formula	space group	theory	result	observed
orthorhombic F7 Nb1 Sc1	Fmmm, #69	r2SCAN+rVV10	calculated band gap 1.8 eV	-
cubic Ir1 Si2	Fm-3m, #225	DFT (r2SCAN)	volume 15 Å³ per atom	-
HfPtGe	Pnma	DFT (r2SCAN)	shear modulus 87 GPa; Young's modulus 227 GPa	-
Cr2Ge	Pmmn	DFT (r2SCAN)	energy above competing phases 3 meV/atom; states at Fermi level 0.72 per eV per atom	-
tetragonal Ga2 O5 Ta1	I4/m, #87	DFT (r2SCAN)	volume 12 Å³ per atom	-
LiScTe2	R-3m	DFT (r2SCAN)	bulk modulus 37 GPa	-
rhombohedral Fe4 Ga1 Ir3	R-3m, #166	DFT (r2SCAN)	volume 13 Å³ per atom	-
monoclinic Al2 O5 Si1	Cc, #9	DFT (r2SCAN)	calculated least direct gap 6.89 eV	Al2 O5 Si1 (Pnma): band gap 9.1 eV (single crystal, XPS valence edge plus core-level electron energy loss onset)
rhombohedral Fe1 Ni2 O6 Sb1	R3, #146	r2SCAN+U	bulk modulus 189 GPa	-
La2In3N5	Cmc21	DFT (r2SCAN)	density 6.77 g/cm³; energy above competing phases 19 meV/atom; cohesive energy 4.55 eV/atom	-
monoclinic Cu1 Mn3 O4	C2/m, #12	r2SCAN+U	energy of formation -1.7 eV per atom	-
tetragonal Co1 Ge1 S3	P42/mnm, #136	DFT (r2SCAN)	bulk modulus 31 GPa	-
rock-salt BaS	Fm-3m, #225	DFT (r2SCAN)	net moment 0.0 μB per atom	-
tetragonal Cs13 Fe17 O32	I-4, #82	r2SCAN+U	density 4.65 g/cm³	-
tetragonal Mo7 Nb1 Si16	P4/mmm, #123	DFT (r2SCAN)	density 6.22 g/cm³; cohesive energy 5.48 eV/atom; states at Fermi level 0.159 per eV per atom	-
monoclinic Cr1 In1 S5 Zn2	Pc, #7	r2SCAN+rVV10	energy of formation -0.9 eV per atom	-